LaFe₂AsN (Cmcm, No. 63), (100)-oriented surface, 3.8 Å thin film
functional: PBEsol
remark: doubtful
⟨dNN⟩: 2.004 angstrom
film thickness t from the outermost nuclear positions: 2.456 angstrom
closest atom–atom distance: 1.709 angstrom

B2NP (P3m1), neutral P-on-B antisite (3-fold site), 36-atom cell, from the pure elements
functional: revTPSS
remark: doubtful: it includes the strain energy of another functional's geometry
defect formation enthalpy ΔHf: 2.60 eV

K₄AgAuP₂ (C2/m, No. 12)
functional: PBEsol
bulk modulus K: 26 GPa

SnGeSeTe (R3m), (11-20) surface, 6.3 Å film
functional: PBEsol
E_surf: 0.44 J m⁻²

Li₂CdGeSe₄ (I-42m, No. 121), Cd-site In, sublattice concentration 1/5
functional: r²SCAN+D3(BJ)-ATM
remark: doubtful
substitutional energy: 0.76 eV

SnSi3 (P-3m1), (10-10) surface, 14.0 Å film, hydrogen-capped
functional: PBE
surface energy referenced to the bulk and molecular H₂: 0.063 J m⁻²

Pt2GeSi (Pmma), (100) surface, 9.8 Å film
functional: rev-vdW-DF2
density of states within about 0.2 eV of the Fermi energy: 0.182 states/eV per atom

GaAlN2, (11-20) film, about 8 Å thick, with B for the outermost Ga
functional: PBE
calculated minimum vertical band gap: 2.218 eV

ordered AgCl₀.₅Br₀.₅ (R-3m, No. 166), Ag-site Pb, sublattice concentration 1/14
functional: PBEsol
substitutional energy: 0.07 eV

Ga₂AlPAs₂ (Cm, No. 8), (010)-oriented surface, 7.9 Å thin film
functional: PBEsol
calculated electronic band gap: 1.03 eV

CaSi₂ (C2/m, No. 12), Ca-site Sr, sublattice concentration 1/12
functional: PET-OMat-S (machine-learned potential)
substitutional energy: 0.27 eV

LaIBr (P-6m2, No. 187)
functional: PBE+D3(BJ)
lattice parameter a: 4.159 angstrom
c: 14.34 angstrom

Ge3Si5 (R3m), neutral Ge vacancy (site 2 of 3), 32-atom cell
functional: LDA
calculated E_gap (HOMO-LUMO): 0.000 eV

rock-salt MgS (Fm-3m, No. 225), (001)-oriented surface, 10.4 Å thin film
functional: PBE
ionization potential (IP): 5.60 eV

ordered Ba₀.₅Sr₀.₅TiO₃ (P4mm, No. 99), neutral O-site vacancy (site 4 of 4), 30 atoms per supercell
functional: PBE+U
calculated width of the largest electronic gap close to EF: 1.429 eV
calculated E_gap (HOMO-LUMO): 0.000 eV
experiment: Ba0.5Sr0.5TiO3 (alloy, Pm-3m): optical gap = 3.05 eV (film, spin-coated at 5500 rpm on Si, annealed at 850 C, Tauc plot from reflectance)

SnOS (P2₁3, No. 198), (001)-oriented surface, 5.7 Å thin film
functional: HSE06@PBE
calculated electronic band gap: 1.45 eV

ordered Cd₀.₅Zn₀.₅O (Pmm2, No. 25), neutral Cd-site vacancy, +1% biaxial epitaxial strain on (100) (ordered-phase indexing), 32-atom simulation cell, elemental phases as reference
functional: LDA
remark: doubtful: it includes the strain energy of another functional's geometry
defect formation enthalpy ΔHf: 5.37 eV

CdHg₂Te₃ (P3m1, No. 156)
functional: r2SCAN
E_form: -0.31 eV/atom

LaYO₃ (R32, No. 155), (10-10)-oriented surface, 3.5 Å thin film
functional: r2SCAN
ionization potential (IP): 5.11 eV

FeCo2Ni (P4/mmm)
functional: PW91
density of states within about 0.4 eV of the Fermi energy: 0.963 states/eV per atom
electron spin polarization in an energy window around EF: -41.03 %
maximum local spin moment: 2.626 Bohr magnetons

RhCo (R-3m, No. 166), (11-20)-oriented surface, 5.2 Å thin film
functional: PBEsol
⟨dNN⟩: 2.449 angstrom
film thickness t from the outermost nuclear positions: 3.846 angstrom
closest atom–atom distance: 2.411 angstrom

KFeSe2 (C2/c), neutral Fe vacancy, 32-atom cell
functional: r²SCAN+rVV10
total spin moment per cell: 2 Bohr magnetons
maximum local spin moment: 3.345 Bohr magnetons

cubic ZrC, Zr-site Ti, sublattice concentration 1/16
functional: PET-OMat-S (machine-learned potential)
substitutional energy: 0.57 eV

ordered Mg₀.₅Zn₀.₅O (C2/m, No. 12)
functional: PW91
calculated electronic band gap: 2.32 eV
experiment: Mg0.5Zn0.5O (alloy): band gap = 4.5 eV (film)

Sn₂PtS₄Se₂ (P3m1, No. 156)
functional: r2SCAN
calculated width of the largest electronic gap close to EF: 0.377 eV
calculated E_gap (HOMO-LUMO): 0.377 eV

frankdicksonite (BaF₂), (111)-oriented surface, 14.5 Å thin film
functional: WC
remark: doubtful
calculated electronic band gap: 6.75 eV
experiment: bulk BaF2 (cubic fluorite, Fm-3m): band gap = 11.0 eV

AlN (Fm-3m)
functional: PBE
V/N: 8.5 A^3/atom
experiment: AlN (P63mc): volume = 10.43 Å³/atom (diffraction)

GeC (P6₃/mmc, No. 194), ultrathin sheet, 2-layer
functional: HSE06@PBE
calculated electronic band gap: 1.82 eV

In₂CO (R3m, No. 160), O-site P, sublattice concentration 1/7
functional: LDA
density of states within about 0.4 eV of the Fermi energy: 0.177 states/eV per atom

TaWC (P3m1), neutral W-on-Ta antisite, 27-atom cell, from the pure elements
functional: r²SCAN+SOC
remark: doubtful: it includes the strain energy of another functional's geometry
defect formation enthalpy ΔHf: 1.24 eV

ordered Sn₀.₅Si₀.₂₅Ge₀.₂₅O₂ (P1, No. 1)
functional: mBJ
effective mass of electrons: 0.63 m_0

AgAlTe2 (P3m1), (11-20) surface, 6.6 Å film
functional: PBE
electron affinity (EA): 4.61 eV